crystal & symmetry & case & measured & method & remark & volume [Å3/atom] \\
\hline
ordered Hf$_{0.5}$Zr$_{1.5}$PbAs & P3m1 & - & - & r2SCAN+SOC & - & 22.7 \\
Cd5Hg3S8 & P3m1 & - & - & r2SCAN & - & 25.7 \\
C$_{28}$H$_{14}$Cl$_2$N$_4$ & P$\bar{1}$ & - & volume 11.19 Å³/atom (274 K, diffraction) & vdW-DF2 & - & 11.2 \\
ScPtAuCu & Pmmm & +0.75% (001) biaxial strain & - & MS1 & - & 15.7 \\
ReVS4 & R3m & - & - & rev-vdW-DF2 & - & 16.6 \\
MnNb$_2$Se$_6$ & C2/m & - & - & r2SCAN+rVV10 & not the ground state & 22.3 \\
FePt$_3$Ni$_2$ & P$\bar{1}$ & C2/m ordering & - & PBEsol & - & 13.1 \\
ZrSn2S4Se2 & Cm & - & - & r2SCAN+D3(BJ) & - & 24.3 \\
Sn5SiC4 & Cm & at 16 GPa & - & PBEsol & - & 14.8 \\
Pb$_2$HgSe$_3$ & Immm & - & - & PBEsol & - & 26.6 \\
rock salt aluminum nitride & - & +0.75% [001] uniaxial strain & unstrained AlN (P63mc): volume 10.43 Å³/atom (diffraction) & MEAM (force field) & - & 8.6 \\
tetragonal cesium tin tribromide & - & -1.5% (001) biaxial strain & - & r2SCAN & - & 38.5 \\
KAgC$_2$N$_2$ & R$\bar{3}$m & -3% [1$\bar{1}$00] uniaxial strain & unstrained KAgC2N2 (P-31c): volume 23.02 Å³/atom (diffraction) & PBEsol & - & 23.1 \\
PbMn$_2$N$_3$ & Cmcm & - & - & PBEsol & - & 13.4 \\
B$_2$PAs & R3m & +2.4% (10$\bar{1}$0) biaxial strain & - & PBEsol & - & 13.1 \\
Ir$_2$Ga$_5$ & C2/c & - & - & PBEsol & - & 16.0 \\
Rb2UBr6 & Fm-3m & - & - & r2SCAN & - & 37.3 \\
ordered Hg$_{0.8}$Zn$_{0.2}$Se$_{0.8}$Te$_{0.2}$ & Imm2 & - & - & PET-OMat-S+D3(BJ) (machine-learned potential) & - & 29.2 \\
In$_6$GaBi & P4/mmm & -1.5% (100) biaxial strain & - & r2SCAN & - & 26.2 \\
ordered Ca$_4$Mg$_{2.5}$Zn$_{0.5}$ & Cmmm & at 4 GPa & - & PBEsol & - & 27.3 \\
Hf$_3$IrAu$_2$Al$_3$ & P$\bar{6}$2m & at 12 GPa & - & PET-OMat-S (machine-learned potential) & - & 16.8 \\
LiCaBN$_2$ & I$\bar{4}$m2 & - & - & PBEsol & - & 15.9 \\
BeCdSnSiP4 & I-4 & - & - & HSE06 & - & 20.6 \\
WO$_3$ (tungsten(VI) oxide) & R$\bar{3}$c & - & WO3 (P21/c): volume 13.22 Å³/atom (diffraction) & r2SCAN & - & 13.1 \\
Ba3Ni2O6 & I4/mmm & -1.6% biaxial strain in the (100) plane & - & MACE-MPA-0 (machine-learned potential) & - & 15.7 \\
scheelite-type barium tungstate & I4$_1$/a & starting from the C2/c structure & - & PBEsol & doubtful: a label or description may not fit the structure that was computed & 16.4 \\
ScGeNO$_2$ & Imma & - & - & HSE06 & - & 10.0 \\
Pb3Be4S3Te4 & R3m & - & - & PET-OMat-S (machine-learned potential) & - & 26.7 \\
Mg2CdZnO4 & P3m1 & - & - & r2SCAN+D4 & - & 12.8 \\
SrAgAs & P$\bar{6}$m2 & - & SrAgAs (P63/mmc): volume 24.55 Å³/atom (diffraction) & HSE06 & - & 25.5 \\
CrFePt6 & P4/mmm & - & - & LDA & - & 14.1 \\
Cs$_2$CrBr$_6$ & Fm$\bar{3}$m & +3% [110] uniaxial strain & - & PBEsol & - & 32.4 \\